Computed values

According to PBEsol, monoclinic Be$_{2}$Sn$_{2}$PAs$_{3}$ [C2, no. 5] (+1.5% biaxial strain in the (001) plane) has a lowest optical phonon at the zone centre (negative if imaginary) of 81.04 cm⁻¹.
According to r2SCAN, CaPtPb2O6 [Cmmm] has a volume of 14.1 Å³/atom.
When CO2 (Pa-3) at ambient pressure is measured, the volume is 14.82 Å³/atom (150 K, diffraction). At the r²SCAN+D3(BJ) level, rhombohedral CO$_{2}$ [R$\bar{3}$m, no. 166] (at 3 GPa) shows a volume of 11.7 Å³/atom.
According to MACE-MPA-0+D3(BJ) (machine-learned potential), rhombohedral Sr$_{2}$AsPS$_{6}$ [R3, no. 146] has a lowest optical phonon at the zone centre (negative if imaginary) of 47.91 cm⁻¹.
According to BEEF-vdW, monoclinic ordered AlSb$_{0.6}$As$_{0.4}$ [Cm, no. 8] has a volume of 27.6 Å³/atom.
According to r2SCAN, monoclinic Y$_{2}$ZrC$_{2}$N [C2/m, no. 12] has a mean distance from N to its 6 nearest neighbours of 2.424 Å and a mean distance from C to its 6 nearest neighbours of 2.464 Å.
According to TASK, monoclinic Rb$_{2}$NaRhI$_{5}$Br [Cm, no. 8] (remark: doubtful) has an electron effective mass of 1.16 m_e.
At the PET-MAD-S 1.6 (machine-learned potential) level, triclinic YAlIn$_{2}$F$_{8}$ [P$\bar{1}$, no. 2] shows a shear modulus (Hill average) of 18.63 GPa, a Young's modulus (Hill average) of 45.64 GPa, a highest zone-centre vibration of the computed cell of 585.7 cm⁻¹, a Poisson's ratio (Hill average) of 0.225, a longitudinal speed of sound in a polycrystal of 3.451 km/s and a transverse speed of sound in a polycrystal of 2.056 km/s.
At the PBEsol level, Si3C [P-3m1] (+2% uniaxial strain along [11-20]) (remark: without LO-TO splitting) shows a highest zone-center phonon of 733 cm-1.
Experiment gives unstrained GaN (P63mc) a density of 6.095 g/cm³. According to r2SCAN, rhombohedral GaN [R3m, no. 160] (+1.6% biaxial strain in the (0001) plane) has a lattice constant a of 3.232 Å, a lattice constant c of 38.65 Å, a density of 5.964 g/cm³, a mean distance to the nearest neighbour of 1.953 Å, a shortest distance from Ga to its first shell of neighbours of 1.952 Å and a longest distance from Ga to its first shell of neighbours of 1.968 Å.
At the PBEsol level, rhombohedral SrSnF$_{6}$ [R$\bar{3}$, no. 148] shows an elastic constant C33 of 107.4 GPa, an elastic constant C44 of 14.66 GPa, a Poisson's ratio (Hill average) of 0.319, a longitudinal speed of sound in a polycrystal of 3.688 km/s, a transverse speed of sound in a polycrystal of 1.902 km/s and an elastic Debye temperature of 268.0 K.
At the LDA level, tetragonal Au$_{4}$O$_{3}$ [I4$_{1}$/amd, no. 141] shows a density of states within about 0.4 eV of the Fermi level of 0.361 states/eV per atom.
At the r2SCAN level, orthorhombic Hf$_{2}$TiZr$_{6}$Ag$_{3}$ [Cmmm, no. 65] shows a lowest optical phonon at the zone centre (negative if imaginary) of 84.03 cm⁻¹.
At the rev-vdW-DF2 level, InGa2S2Se [Cm] (remark: doubtful: it includes the strain energy of another functional's geometry) shows a formation energy of -0.59 eV/atom.
According to TM, WMn2Pt [P4/mmm] has a magnetic moment of 0.95 μB/atom.
According to HSE06, Ba2LaRuO6 [P-1] (remark: not the ground state) has a lattice constant a of 6.004 Å, a lattice constant b of 6.008 Å, a lattice constant c of 6.040 Å, a density of 6.533 g/cm³, a mean distance to the nearest neighbour of 2.148 Å and a shortest distance from Ba to its first shell of neighbours of 2.748 Å.
At the PBEsol level, monoclinic LaGaSe$_{2}$ [P2$_{1}$, no. 4] (remark: without LO-TO splitting) shows a highest zone-center phonon of 222 cm-1.
According to r2SCAN, rhombohedral Al$_{6}$BAs$_{7}$ [R3m, no. 160] (remark: without LO-TO splitting) has a highest zone-center phonon of 630 cm-1.
At the HSE06 level, orthorhombic ordered Zn$_{0.25}$Hg$_{0.75}$S [Amm2, no. 38] (on the lattice of ZnHg3Se4) shows a theoretical band gap of 0.73 eV.
According to PBEsol, monoclinic Ca$_{2}$C$_{3}$ [C2/m, no. 12] has a volume of 14.2 Å³/atom.
According to rev-vdW-DF2, WHfMo2S8 [P-6m2] has a density of states within about 0.4 eV of the Fermi level of 0.106 states/eV per atom.
According to PBEsol, RbSi2N2I3 [Pmmn] (remark: without LO-TO splitting) has a highest zone-center phonon of 927 cm-1.
According to optB86b-vdW, trigonal MgZn$_{2}$Se$_{3}$ [P3m1, no. 156] has a volume of 24.1 Å³/atom.
In the lab, NaHSe (II, R-3m) shows a formation enthalpy of -116.3 kJ/mol. According to LDA+SOC, NaHSe [Amm2] (remark: doubtful: it includes the strain energy of another functional's geometry) has a formation energy of -0.57 eV/atom.
At the r²SCAN-L level, cubic BaPt$_{4}$Cd [F$\bar{4}$3m, no. 216] (-1% biaxial strain in the (001) plane) shows a volume of 19.9 Å³/atom.
At the r2SCAN level, MnCoRhSn [Pmmm] (remark: doubtful: it relaxed to a cell whose proportions differ from the given one's by over 8%) shows a bulk modulus of 155 GPa.
According to PBEsol, monoclinic Ag$_{2}$AlBTe$_{2}$Se$_{2}$ [C2, no. 5] (remark: doubtful) has a hole mass (harmonic mean over directions) of 0.652 m_e.
According to r2SCAN, tetragonal LaCuZnGe$_{2}$ [I$\bar{4}$m2, no. 119] has a volume of 18.8 Å³/atom.
At the PBEsol level, trigonal ordered Sn$_{0.5}$Ge$_{0.25}$Si$_{0.25}$ [P3m1, no. 156] (+0.75% biaxial strain in the (11-20) plane) shows a volume of 27.8 Å³/atom.
According to PET-MAD-S 1.6 (machine-learned potential), W3NbGeSi7 [P4mm] (remark: without LO-TO splitting) has a highest zone-center phonon of 447 cm-1.
At the HISS+SOC level, orthorhombic K$_{2}$AuBr$_{2}$Cl$_{2}$ [Cmmm, no. 65] (-1.5% biaxial strain in the (001) plane) shows a theoretical band gap of 0.00 eV.
At the HSE06+D3 level, monoclinic AuPS$_{2}$ [Pm, no. 6] (+1% biaxial strain in the (100) plane) shows a theoretical smallest direct gap of 1.646 eV, an energy relative to the unstrained cell of 2.301 meV/atom and a mean in-plane stress, positive in tension of 1.216 GPa.